Calculated properties

At the SevenNet-0 (machine-learned potential) level, Pd4NiAgSn2 in No. 47 shows a minimum optical phonon frequency ω_min at the Γ point (imaginary modes negative) of 54.85 1/cm. According to rev-vdW-DF2, Sn3S2Te4 in P3m1 (+4.5% uniaxial strain along [11-20]) has a density of electronic states g(E) within roughly 0.2 eV on either side of the Fermi level of 0.505 states/eV per atom and an axial stress under uniaxial loading (tensile positive) of 0.228 GPa. According to rigid-ion Morse (force field), theta-alumina (+3.6% strain along the [100] axis, no transverse cell relaxation) has a strain-induced change in total energy of 9.870 meV/atom and an axial stress under uniaxial loading (tensile positive) of 9.688 GPa. According to TM, AgInSeTe in No. 160 ((0001)-plane biaxial strain: -2.4%) has an atomic volume of 30.1 Å³/atom. According to DFT (PBEsol), Ta5MoSi2 in No. 115 has a ρ of 13.71 g/cc, a mean NN distance of 2.592 Å, a lattice parameter along the a axis of 5.050 Å, a unit-cell parameter c of 5.017 Å and an average nearest-neighbor distance at the 14-coordinate Ta site of 2.928 Å. At the DFT (PBEsol) level, Ge3SiC in No. 46 shows a density of electronic states g(E) within roughly 0.2 eV on either side of the Fermi level of 0.144 states/eV per atom. According to r2SCAN meta-GGA, Hf2TiVO8 in No. 44 has an atomic volume of 11.3 Å³/atom. Measurements on KNiF3 (Pm-3m) find an ordered moment of 2.2 μB (perovskite, for Ni). According to HSE06 hybrid DFT, perovskite potassium nickel trifluoride in No. 221 has a largest single-site spin moment (m_max) of 1.760 Bohr magnetons. When Fe2Si (phase not stated) is measured, the density is 7 g/cm³. According to DFT (PBEsol), diiron silicide in No. 189 has a lattice parameter along the a axis of 6.382 Å, a unit-cell parameter c of 2.847 Å, a ρ of 6.933 g/cc, a mean NN distance of 2.343 Å, a shortest bond length from Fe to its first coordination sphere of 2.278 Å and a maximum first-shell Fe–neighbour separation r_max of 2.847 Å. According to DFT (PBEsol), Ga5Al3Sb8 in R3m has a heat of formation of -0.11 eV atom⁻¹. As measured, Ni3P (I-4) has a = 8.954, c = 4.386 Å (tI32) and a density of 7.66 g/cm³ (X-ray). According to r2SCAN meta-GGA, nickelphosphide (trinickel phosphide) has a lattice parameter along the a axis of 8.868 Å, a unit-cell parameter c of 4.325 Å, a ρ of 8.085 g/cc, a mean NN distance of 2.210 Å, a shortest bond length from Ni to its first coordination sphere of 2.191 Å and a maximum first-shell Ni–neighbour separation r_max of 2.934 Å. According to rVV10, C4H6N4O4 in R-3 (at 6 GPa) has a minimum optical phonon frequency ω_min at the Γ point (imaginary modes negative) of 58.93 1/cm. At the LAK level, Pt4NiCu5 in P4/mmm shows a computed bandgap of 0.00 eV. As measured, WS2 (single-layer 2H, P63/mmc) has a hole mass of 0.45 m_e (monolayer, doped, 85 K, ARPES). According to GFN1-xTB (tight binding), WS2 in P-6m2 (+1.5% biaxial strain in the (0001) plane, other dimensions held) (remark: doubtful: it relaxed to a cell whose proportions differ from the given one's by over 8%) has a hole effective mass (harmonic mean over directions) of 0.667 mₑ, a strain-induced change in total energy of 5.695 meV/atom and a mean in-plane stress (negative in compression) of 3.386 GPa. At the PBEsol+SOC level, CsUF6 in R-3 shows a computed bandgap of 0.71 eV. According to r²SCAN-L, HfRuGe in No. 46 has a density of electronic states g(E) within roughly 0.4 eV on either side of the Fermi level of 0.374 states/eV per atom. According to DFT (PBEsol), TiMnPt2 in P4/mmm has a ρ of 14.41 g/cc, a mean NN distance of 2.709 Å, a lattice parameter along the a axis of 3.869 Å, a unit-cell parameter c of 3.793 Å and an average nearest-neighbor distance at the 12-coordinate Ti site of 2.718 Å. At the WC level, TiCr2 in Fd-3m (at 12 GPa) shows a density of electronic states g(E) within roughly 0.2 eV on either side of the Fermi level of 0.526 states/eV per atom. According to B3LYP, Co2BO3F in No. 167 (remark: not the ground state) has a compression modulus of 84 GPa. At the SOGGA11 level, Ta3PdIr2 in No. 123 shows an atomic volume of 16.3 Å³/atom. At the HSE06 hybrid DFT level, BaSr2Ti3O9 in No. 123 ((100)-plane biaxial strain: +1%) shows a computed bandgap of 3.13 eV. At the PET-OMat-S (machine-learned potential) level, potassium ytterbium diselenide in No. 194 shows a modulus of rigidity (Hill average) of 23.89 GPa, an isotropic Young's modulus in the Voigt–Reuss–Hill (VRH) scheme of 58.96 GPa, an elastic stiffness c11 of 74.63 GPa, an elastic stiffness c12 of 22.41 GPa, an elastic stiffness c13 of 18.83 GPa and an elastic stiffness c33 of 64.65 GPa. Experimentally, Co2FeSi (Fm-3m) has a saturation moment per atom of 1.45 μB (polycrystal, 4.2 K, SQUID magnetometry). At the MGGAC level, Co2FeSi in Fm-3m shows a net magnetic moment μ of 1.50 μB/atom. According to r2SCAN meta-GGA, Mg2SnCdSe4 in No. 12 ((010)-plane biaxial strain: -1.5%) has a strain-induced change in total energy of 4.010 meV/atom and a mean in-plane stress (negative in compression) of -1.829 GPa.